First-principles data

Within LDA, Ga2AlSb3 in Imm2 (remark: doubtful: the gap is so narrow that the bands may be crossed or inverted) is found to have a calculated smallest direct gap of 0.040 eV.
Within PBEsol, ZB indium(III) phosphide (+3% biaxial strain in the (001) plane) is found to have an energy relative to the unstrained cell of 11.35 meV/atom and a mean in-plane stress, positive in tension of 2.456 GPa.
Within PBE+D3(BJ), GaB$_{3}$N$_{3}$As in Cm is found to have a density of 3.789 g/cm³, a mean distance to the nearest neighbour of 1.567 Å, a lattice constant a of 14.01 Å, a lattice constant b of 2.842 Å, a lattice constant c of 5.090 Å and a β of the conventional cell of 108.7 °.
SrMg$_{2}$CO in P3m1 was studied in SevenNet-l3i5 (machine-learned potential), where its bulk modulus equals 62 GPa.
HfO2 in Pca21 was studied in PBE, where its volume equals 11.2 Å³/atom. Measurements on HfO2 (P21/c) find a volume of 11.53 Å³/atom (diffraction).
Within PET-OMAD-S (machine-learned potential), ordered Ta$_{0.5}$Nb$_{0.5}$Sb in Imm2 is found to have a volume of 20.7 Å³/atom.
PbSbS$_{2}$Br in C2/m (+2% uniaxial strain along [100]) was studied in HSE06@PBE, where its calculated smallest direct gap equals 2.069 eV.
Within PBEsol, MgZnGa$_{4}$O$_{8}$ in F$\bar{4}$3m (remark: doubtful) is found to have a hole mass (harmonic mean over directions) of 2.121 m_e.
Within PBEsol, GdBi2O4I in P4/mmm is found to have a net moment of 0.88 μB/atom.
corundum-type chromium(III) oxide (-1% biaxial strain in the (10-10) plane) was studied in r2SCAN, where its net moment equals 0.00 μB/atom.
NaCuSn in P6$_{3}$/mmc was studied in SevenNet-0 (machine-learned potential) (remark: doubtful: it relaxed to a cell whose proportions differ from the given one's by over 8%; without LO-TO splitting), where its top optical phonon equals 256 cm-1.
ordered In<sub>0.2</sub>Al<sub>0.2</sub>Ga<sub>0.6</sub>Sb in Pm ([001] axis strained by +3%, remaining dimensions unchanged) was studied in LDA, where its calculated band gap equals 0.00 eV.
Sc$_{2}$B$_{3}$N$_{5}$ in C2 was studied in PBEsol, where its density equals 3.692 g/cm³, its mean distance to the nearest neighbour equals 1.608 Å, its lattice constant a equals 7.490 Å, its lattice constant b equals 4.984 Å, its lattice constant c equals 5.199 Å and its β of the conventional cell equals 116.9 °.
Within LDA, WVC$_{2}$ in Pmm2 (remark: doubtful: it includes the strain energy of another functional's geometry) is found to have an energy of formation of -0.21 eV/atom.
Within MACE-MPA-0 (machine-learned potential), Ti$_{4}$CrAlN$_{2}$ in P$\bar{6}$m2 (+1% uniaxial strain along [0001]) is found to have an energy relative to the unstrained cell of 0.989 meV/atom and a uniaxial stress, positive in tension of 2.451 GPa.
CaC2-type barium peroxide (-1% uniaxial strain along [100]) was studied in GLLB-SC, where its calculated band gap equals 5.38 eV.